Calculated properties

At the r²SCAN+rVV10//rev-vdW-DF2 level, the elementary step CH2CCHCCH* + * → CH2CCH* + CHC* on Mo(111) (remark: not checked against measurements) shows an energy of reaction with all species adsorbed separately of -1.06 eV. According to r²SCAN-D4//ωB97X-D3(BJ), the gas-phase dissociative electron attachment e⁻ + SnMe2(tBu) → SnMe(tBu) + CH3⁻ (remark: not checked against measurements) has a minimum energy thermochemically required for the reaction at 0 K of 1.83 eV. According to TASK on r²SCAN geometries, ZnO (P63mc) with Y on 2.78% of the Zn sites (1.2×10²¹ cm⁻³) (periodic array of neutral dopants, at the undoped r2SCAN lattice, no spin-orbit coupling) (remark: the same calculation in HSE06 missed its lab check) has an optical effective mass for E ∥ c (pure host, rigid bands, equal electron count) of 0.447 m0 and an optical effective mass normal to c of the undoped host at the same electron density in the rigid-band approximation of 0.467 m0. According to r²SCAN, an In atom (bonded to 6 O; 3.36 Å from the defect) at an O vacancy holding two H (charge 0; as two H on metals; the missing O was bonded to 3 In and 1 Ga; nearest metals Ga at 1.7 Å, In at 2.1 Å, In at 2.3 Å, In at 2.6 Å and Zn at 3.4 Å) in amorphous InGaZnO4 (a-InGaZnO4) (remark: such values missed their lab check, which had only other elements; a learned potential made the glass) has a C_Q (e²qQ/h) of ¹¹⁵In of 244 MHz and a quadrupolar asymmetry parameter ηQ of 0.84. According to rev-vdW-DF2, N in place of one Si atom in the top plane of the Ni/Si-terminated NiSi(010) surface (axes b < a < c, N relaxes off the site) (remark: this method missed its lab check on pure metals; a host atom moved far off its site; metastable, as a structure with a displaced host atom lies lower) has an E_subst for N replacing Si, with μ(N) = E(NH3, gas) − (3/2)E(H2, gas) and μ(Si) = E(solid Si) per atom of 2.06 eV and a segregation energy relative to the equivalent site 5.0 Å below the surface (negative if this site is favored) of -1.66 eV. At the r²SCAN level, a Zn atom (bonded to 4 O; 3.64 Å from the defect) at interstitial H (charge -1; as H on metal; nearest metals Zn at 1.9 Å, In at 2.0 Å, In at 2.2 Å, Zn at 3.2 Å and Ga at 3.3 Å) in amorphous oxide with a metal composition of In:Ga:Zn = 5:1:6 (remark: not checked against measurements; a learned potential made the glass; usually not the lowest form at this charge; without the cell's charged background, about 0.2 eV higher per unit of positive charge; with the core hole its sign may differ) shows a Zn 1s XPS binding energy shift (initial-state approximation) referenced to the mean of all Zn sites in the defect-free film of 0.21 eV and an initial-state contribution to the Zn 1s binding energy shift, referenced to the same atom with no defect present of -0.10 eV. At the RPBE//rev-vdW-DF2 level, dissociation of adsorbed CH3O into CH3* and O* on Si-terminated Mo3Si(110) (remark: not checked against measurements) shows an energy of reaction with all species adsorbed separately of -0.57 eV. According to B3LYP-D4/C-PCM with no outer waters, [In(C6H5O)(H2O)5]2+ (solvent: water) (octahedral, singlet, ligand bound by 1 phenolic O; ligand, in any protonation state: phenolate) has a distance from the most positive H to its bonded O atom of 0.974 Å, a zero-point energy correction of 571.7 kJ/mol and a ligancy of In of 6. At the rev-vdW-DF2 level, surface fragment Al(Me-amd)I2 on the Al/Sc-terminated (111) face of Al3Sc (Me-amd: N,N'-dimethylacetamidinate) (remark: this method missed its lab check; an adsorbate has partly split; some starts fell apart, so it may be short-lived) shows a chemisorption or physisorption energy (negative if bound) of -2.06 eV and a formation energy referenced to solid Al and gas-phase CH4, NH3, HI and H2 of -0.87 eV. At the r²SCAN level, a Zn atom (bonded to 4 O; 3.64 Å from the defect) at an O vacancy (charge +2; the missing O was bonded to 1 In, 1 Ga and 2 Zn; nearest metals Zn at 2.0 Å, Zn at 2.3 Å, In at 2.6 Å, Ga at 2.6 Å and In at 3.3 Å) in amorphous oxide with a metal composition of In:Ga:Zn = 3:1:2 (remark: such values missed their lab check; a learned potential made the glass) shows a C_Q(⁶⁷Zn) of -6.0 MHz and a quadrupolar asymmetry parameter ηQ of 0.49. According to HSE06 on r²SCAN geometries, an In atom (bonded to 4 O; 3.83 Å from the defect) at interstitial H (charge -1; as a hydroxyl; nearest metals Zn at 2.3 Å, Zn at 2.4 Å, In at 2.5 Å, Zn at 2.8 Å and Zn at 3.1 Å) in amorphous oxide with a metal composition of In:Ga:Zn = 1:1:2 (remark: such values missed their lab check, which had only other elements; a learned potential made the glass; metals trap two of the electrons, and in HSE06 such forms are almost never as stable as charge +1; the sign means little, as η is near 1) has a C_Q (e²qQ/h) of ¹¹⁵In of -344 MHz. At the RPBE ΔSCF on r²SCAN+rVV10 geometries level, a C atom (bonded to 3 H and Al) of intact adsorbed AlMe3 on bare RuAl (110) substrate (θ = 1.00 nm⁻²) (remark: its lab check passed, but had no case like this) shows a C 1s core-level binding energy (CLBE, Fermi-level reference, aligned to one measured peak) of 283.25 eV. According to GGA-PBEsol, wurtzite ZnO doped with 8.33% Ca on the cation sites ((0001) film, 0% epitaxial strain, one Zn44Ca4O48 SQS supercell) (remark: not checked against measurements) has a low-frequency dielectric constant for E ⊥ c, clamped cell of 9.56 and a static dielectric constant along c at fixed strain of 10.71. According to ωB97M-V//ωB97X-D3(BJ), the gas-phase dissociation SnMe3Br⁺ → SnMe2Br + CH3⁺ (remark: not checked against measurements) has a dissociation energy D_0 of 3.57 eV. According to r²SCAN ΔSCF, a Zn atom (with a share of the trapped electrons; neighbours O at 1.96, 2.05 and 2.18 Å; nearest metal Zn at 2.57 Å; 1.5 Å from the defect) at an O vacancy (charge 0; the missing O was bonded to 1 In and 3 Zn; nearest metals Zn at 1.5 Å, Zn at 1.7 Å, In at 1.9 Å, Zn at 2.5 Å and Zn at 3.6 Å) in amorphous oxide with a metal composition of In:Ga:Zn = 1:1:4 (remark: not checked against measurements; a learned potential made the glass) has a Zn 2p binding energy relative to the average for zinc in the defect-free film of 0.12 eV. At the rev-vdW-DF2 level, the reaction CH3CH(CH3)N* → CH3C(CH3)N* + H* on Si-terminated CoSi2(111) (remark: this method missed its lab check) shows a forward activation barrier from the adsorbed reactant of 0.48 eV. At the harmonic transition-state theory on optB88-vdW//rev-vdW-DF2 level, the reaction SiH2Br* → SiH2* + Br* on Si-terminated C54-TiSi2(111) (remark: the same calculation in rev-vdW-DF2 missed its lab check on barriers) shows a log10 of the forward rate coefficient in s⁻¹ at 200 °C of 11.5, a log10 of the forward rate coefficient in s⁻¹ at 300 °C of 11.7, a log10 of the forward rate coefficient in s⁻¹ at 400 °C of 11.8 and a common logarithm of the rate constant of the back reaction in s⁻¹ per site, at 300 °C and unit coverages of 10.9. According to r²SCAN+rVV10, the reaction Si-O + HF → Si-F + H-O of one molecule with one Si-O bond in organosilicate glass (SiCOH) with one methyl group to three Si (modelled as Si30C10O55H30) (at one 1.64 Å bond picked for a low transition state, with the attacked Si bonded to 3 O and 1 C, and the leaving O to 2 Si at an angle of 124° to the bond) (remark: not checked against measurements; the glass is a bond-switching model) has an initial-state energy (molecule next to the bond) referenced to the free gas and the bare glass of -0.42 eV. According to r²SCAN, Sc2MgGa2 in P4/mbm has a cell parameter a of 7.140 Å and a lattice parameter c of 3.902 Å. Experimentally, Sc2MgGa2 (P4/mbm) has a = 7.158, c = 3.917 Å (293 K, diffraction). According to scalar-relativistic r²SCAN, an isolated pair of neutral Ti and Fe atoms (lowest electronic state found) has a highest occupied orbital eigenvalue εH at 0.5 Å of -3.99 eV, a highest occupied orbital eigenvalue εH at 0.6 Å of -3.54 eV, a highest occupied orbital eigenvalue εH at 0.7 Å of -4.17 eV, a highest occupied orbital eigenvalue εH at 0.8 Å of -4.07 eV, a highest occupied orbital eigenvalue εH at 0.9 Å of -3.95 eV and a highest occupied orbital eigenvalue εH at 1 Å of -3.87 eV. At the r²SCAN+rVV10 level, a top Hf atom (originally bonded to 5 F and 1 O) carrying 1 py (py = pyridine) on F-covered amorphous HfO2 (6.7 F atoms/nm²) (surface area of 1.19 nm² per cell) (remark: a state may be metastable; one patch of a glass that a learned potential made; the surface is metastable, as it has a lower form) shows a Bader atomic charge of Hf of 2.80 e, a Q_Bader(ligands, total) of 0.13 e, an outward displacement Δz of the hafnium atom of -0.39 Å, a bond length from the Hf atom to its nearest bonded surface atom of 2.01 Å and a number of bonds still linking the Hf atom to the surface of 7. According to HSE06 ΔSCF on r²SCAN geometries, an O atom (of a hydroxyl; neighbours Ga at 2.06 Å (which has 5 O), Zn at 2.07 Å (4 O), In at 2.36 Å (5 O); H at 0.976 Å; 0.98 Å from the defect) at an O vacancy holding two H (charge +2; as one H on metal and a hydroxyl; the missing O was bonded to 1 In, 1 Ga and 1 Zn; nearest metals Ga at 2.1 Å, Zn at 2.5 Å, In at 2.7 Å, Zn at 3.3 Å and Ga at 3.5 Å) in amorphous oxide with a metal composition of In:Ga:Zn = 1:3:6 (remark: a learned potential made the glass; without the cell's charged background, about 0.2 eV higher per unit of positive charge) has an O 1s binding energy relative to the average for oxygen in the defect-free film of 1.48 eV. At the rev-vdW-DF2//r²SCAN+rVV10 level, the reaction O-H* + O-Zr(NMe2)3* → (O)2Zr(NMe2)2* + HNMe2 (later ligand exchange; following O-H* + Zr(NMe2)4 → O-Zr(NMe2)3* + HNMe2; the grafted Zr is bonded to one O of the surface) on a-SiO2 surface, OH coverage 4.1 nm⁻² (A = 1.45 nm² per surface cell) (remark: r2SCAN+rVV10 missed its lab check on barriers; may be largely strain; one patch of a glass that a learned potential made) shows an Ea of 0.12 eV. According to r²SCAN, the 180° (010) wall between ferroelectric domains of Pca21 orthorhombic Hf0.5Zr0.5O2 (with the tetragonal pattern kept and the polar layers in register, cations ordered in planes that alternate along b) (remark: not checked against measurements) has a σDW of 337.9 mJ/m², a barrier for the whole wall to move one step, with oxygen staying in its cation tetrahedron of 51.7 mJ/m² and a polarization discontinuity across the wall, O retained in its cation tetrahedron of 104.1 μC/cm².